{"formula": "Ba3As2P", "sg": "P-62m", "xc": "r2SCAN+rVV10", "formation energy [eV/atom]": -1.29}
{"formula": "Zn2GaPN4", "sg": "I-4", "xc": "Boltzmann equation in the hybrid HSE06", "fractional contribution of the wave-like channel to κph at T = 300 K (BTE, HSE06 force constants) [%]": 0.28, "ratio of largest to smallest principal lattice thermal conductivity at 300 K from the phonon Boltzmann equation at the HSE06 level": 1.02, "smallest principal value of the HSE06 BTE lattice thermal conductivity tensor at 300 K [W/(m·K)]": 43.07, "phonon ⟨Γ/ω⟩ at 300 K (HSE06, BTE) [%]": 0.74, "orientation-averaged phonon thermal conductivity at 300 K calculated with the HSE06 hybrid functional [W/(m·K)]": 43.4}
{"formula": "intermetallic Sr4Pd5Zn3", "sg": "Pm", "xc": "DFT (r2SCAN)", "formation energy [eV/atom]": -0.57}
{"formula": "Pd2AsTe", "sg": "P2_1/c", "xc": "DFT (r2SCAN)", "root-mean-square band velocity at EF [10⁵ m/s]": 4.00, "plasma frequency for light polarized along a [eV]": 3.32, "plasma frequency along the b axis [eV]": 2.95, "c-axis plasma energy ħω_p [eV]": 3.21}
{"formula": "MoCoB (molybdenum cobalt boride)", "sg": "Pnma", "xc": "DFT (r2SCAN)", "shear modulus μ [GPa]": 195, "Young's modulus E [GPa]": 489}
{"formula": "LaPd2Al3", "sg": "P6/mmm", "case": "(10-10) surface", "xc": "DFT (r2SCAN)", "surface energy γ [J/m^2]": 1.31}
{"formula": "SrO3", "sg": "Aea2", "xc": "r2SCANh, of the electrons alone, at long wavelengths", "birefringence Δn": 0.071, "optical index n": 1.654}
{"formula": "Sc3AlO6 (scandium aluminum oxide)", "sg": "R-3", "xc": "r2SCAN0, of the electrons alone, at long wavelengths", "birefringence Δn": 0.014, "optical index n": 1.895}
{"formula": "CaGaGe (calcium gallium germanide)", "sg": "P3m1", "xc": "rev-vdW-DF2", "average volume per atom [A^3/atom]": 22.4, "experimental value": "CaGaGe (P63/mmc): volume = 22.31 Å³/atom (diffraction)"}
{"formula": "hexagonal CoO", "xc": "r2SCAN+U", "bulk modulus [GPa]": 144, "experimental value": "CoO (NaCl type, Fm-3m): bulk modulus = 185 GPa"}
{"formula": "intermetallic Li4CdIn3", "sg": "Im-3m", "case": "(100) surface", "xc": "r2SCAN+rVV10", "surface energy γ [J/m^2]": 0.82}
{"formula": "HgBeTe2 (mercury beryllium telluride)", "sg": "I-42d", "case": "temperature: 300", "xc": "hybrid DFT (HSE06)", "lattice thermal conductivity along the most conductive direction at 300 K from the Boltzmann transport equation with HSE06 [W/(m·K)]": 2.39, "mean lattice contribution to the thermal conductivity at 300 K with all elements monoisotopic (Boltzmann equation, HSE06) [W/(m·K)]": 2.33, "four-phonon scattering rate normalized to the total rate for heat-carrying phonons at 300 K (BTE at the HSE06 level) [%]": 19.7, "phonon mean free path at 50% cumulative lattice thermal conductivity at 300 K (BTE, HSE06) [nm]": 164.3, "lattice thermal conductivity κa at 300 K (Boltzmann transport, HSE06 hybrid functional) [W/(m·K)]": 2.39, "lattice thermal conductivity along the b axis at 300 K from the Boltzmann transport equation with HSE06 [W/(m·K)]": 2.39}
{"formula": "Cs3BS3", "sg": "P2_1/c", "xc": "DFT (r2SCAN)", "lattice thermal conductivity along the a axis at 300 K from the Boltzmann transport equation with r2SCAN [W/(m·K)]": 0.28, "κ_lat,b (300 K, BTE, r2SCAN) [W/(m·K)]": 0.39, "c-axis phonon thermal conductivity κph at T = 300 K (Boltzmann transport equation, r²SCAN meta-GGA) [W/(m·K)]": 0.34, "r2SCAN BTE mean free path Λ50 at 50% thermal conductivity accumulation at 300 K [nm]": 11.8, "average lattice thermal conductivity κL at 300 K without isotope scattering (Boltzmann transport equation, r2SCAN) [W/(m·K)]": 0.34, "4ph scattering rate Γ_4ph normalised by the total rate for heat-carrying modes at 300 K (BTE with r2SCAN force constants) [%]": 15.8}
{"formula": "β-HfMo2O8", "sg": "C2/c", "xc": "r2SCAN+rVV10, averaged at 300 K", "direction-averaged hole mass [m_0]": 3.49}
{"formula": "Ca3Ag4Al7", "sg": "C2/m", "xc": "phonons alone in r2SCAN, at 300 K", "electron MFP at 300 K from r²SCAN [nm]": 8.0}
{"formula": "NbSe5 (niobium selenide)", "sg": "C2/m", "xc": "r2SCAN, from the optical spectrum", "intraband plasma frequency [eV]": 3.65}
{"formula": "HgZn3Te4", "sg": "Pmn21", "xc": "r2SCAN+rVV10", "hydrostatic piezoelectric strain constant [pC/N]": 1.0, "lowest eigenvalue of the piezoelectric strain tensor d_3jk (field along polar axis 3) [pC/N]": 0.1, "max. piezoelectric shear coefficient d_shear [pC/N]": 2.3, "largest squared coupling factor of the thickness-shear mode [%]": 0.1}
{"formula": "BaSr2O3 (barium strontium oxide)", "sg": "P-3m1", "xc": "PBE0", "formation energy [eV/atom]": -2.71}
{"formula": "TaSbO5", "sg": "Cc", "xc": "r2SCAN+rVV10", "average volume per atom [A^3/atom]": 11.6}
{"formula": "Cs2HgI4 (cesium mercury iodide)", "sg": "P2_1/m", "xc": "hybrid DFT (HSE06)", "computed direct band gap [eV]": 2.82, "computed band gap including spin-orbit coupling [eV]": 2.61}
{"formula": "ZnInGaO4 (zinc indium gallium oxide)", "sg": "R3m", "case": "temperature: 300, grain: 20, mass of: In, mass: 175.0", "xc": "Boltzmann equation in the hybrid HSE06, with In's mass set to 175", "κl,avg (grain size 20 nm, T = 300 K, BTE/HSE06, mass of one species changed) [W/(m·K)]": 5.28}
{"formula": "Cs2HfTe3 (cesium hafnium telluride)", "sg": "Cmcm", "xc": "hybrid DFT (HSE06)", "computed E_gap [eV]": 1.67}
{"formula": "Bi4TeS5", "sg": "C2/m", "xc": "hybrid DFT (HSE06)", "computed direct band gap [eV]": 1.02}
{"formula": "Si2TeSe", "sg": "Pm", "case": "(11-1) surface", "xc": "DFT-PBEsol", "surface energy γ [J/m^2]": 0.27}